Calculated properties

B6N5P (space group R3, No. 146), -2.4% isotropic strain within the (0001) plane | DFT (PBE) | calculated E_g 3.4 eV
Ti3AlN (space group Pm-3m, No. 221), +2% uniaxial deformation along [110] | DFT (LDA) | lowest Γ-point phonon frequency excluding acoustic modes (imaginary reported as negative) 179.8 1/cm
VWGe2Si2 (space group P4/mmm, No. 123), +1% isotropic strain within the (001) plane | DFT (r2SCAN) | DOS within ~0.2 eV of E_F 0.332 states/eV per atom | total energy per atom referenced to zero strain 3.213 meV per atom | ⟨σ_∥⟩ (tension positive) 3.962 GPa
MoSeS (space group P-3m1), -0.8% biaxial strain in the (0001) plane | PET-OMat-S+D3(BJ) (machine-learned potential) | total energy per atom referenced to zero strain 1.729 meV per atom | ⟨σ_∥⟩ (tension positive) -1.930 GPa
Bi3Sb (space group R3m, No. 160), +1.5% isotropic strain within the (0001) plane | DFT (PBEsol) | lowest Γ-point phonon frequency excluding acoustic modes (imaginary reported as negative) 48.48 1/cm
InGaAlAs3 (space group P3m1, No. 156) | LAK | calculated lowest direct band-gap energy E_dir 1.009 eV
MgZnIn4O8 (space group F-43m, No. 216) | DFT (PBEsol) (remark: doubtful) | hole effective mass m_h* harmonically averaged over directions 1.587 mₑ
sillimanite (Al2SiO5) (space group Pnma) | rigid-ion Morse (force field) | cell volume per atom 10 Å3/atom [experiment: volume = 10.37 Å³/atom (diffraction)]
Mg4MnO5 (space group R-3m, No. 166), +0.8% uniaxial deformation along [0001] | MACE-MPA-0 (machine-learned potential) | total energy per atom referenced to zero strain 0.550 meV per atom | longitudinal stress in uniaxial tension (+) or compression (−) 2.186 GPa
Ge4C (space group C2/m, No. 12) | r2SCAN+rVV10 (remark: doubtful: it includes the strain energy of another functional's geometry) | enthalpy of formation 0.4 eV atom⁻¹
ordered Sc0.75Al0.25N (space group Cmmm, No. 65) | GW (G0W0 from PBE) | calculated lowest direct band-gap energy E_dir 0.984 eV
tetragonal PbTiO3 | DFT (PBEsol) | calculated lowest direct band-gap energy E_dir 2.798 eV